First-principles data

MgCd2STe2 [No. 44], (100) plane strained biaxially by +3% by TASK → computed band gap 1.8 eV
h-BN [No. 194], uniaxially strained by -3% along [1-100] by GW (G₀W₀@LDA) (remark: doubtful: the cell may not be fully relaxed) → computed band gap 5.0 eV [observed: unstrained BN (h-BN, P63/mmc): band gap 6.1 eV]
Pt2Ge [No. 194], at 15 GPa by DFT-PBE → computed band gap 0.0 eV
wurtzite GaN [P63mc], -1.5% biaxial strain in the (0001) plane by GW (G₀W₀@PBE) → computed band gap 3.2 eV [observed: unstrained GaN (P63mc): band gap 3.44 eV (direct)]
Ba2ZrTiO6 [Amm2] by SCAN → computed band gap 3.2 eV [observed: Ba2ZrTiO6 (alloy, Pm-3m): band gap 3.3 eV (diffuse reflectance)]
HfWO5 [No. 51] by HSE06@PBE → computed band gap 1.8 eV
NaHTi2O5 [No. 8] by r²SCAN+D3(BJ) → computed band gap 0.5 eV
Fe2CoPt3Ni2 [Pmmm] by DFT-PBEsol → computed band gap 0.0 eV
FeTaSe4, 2D form, uniaxially strained by +3.6% along a shortest lattice vector by DFT-PBEsol → computed band gap 0.0 eV
CaFCl [No. 129] by GW (G₀W₀@PBE) → computed band gap 8.8 eV
TaSTe [No. 216], lattice fixed to that of ReSTe by HSE06+D3(BJ) → computed band gap 0.0 eV
NaGdO2 [I41/amd] by DFT-PBE → computed band gap 3.1 eV
Sn6As3I2Cl [C2/m], at 0.5 GPa by DFT-PBE → computed band gap 0.0 eV
Ba2SnTiO6 [No. 99], Pm before optimization by rSCAN → computed band gap 3.0 eV
CsRbFCl [P4mm], +1.5% uniaxial strain along [110] by GW (G₀W₀@PBE) → computed band gap 7.6 eV
TaNb [Pm-3m] by DFT-PBE → computed band gap 0.0 eV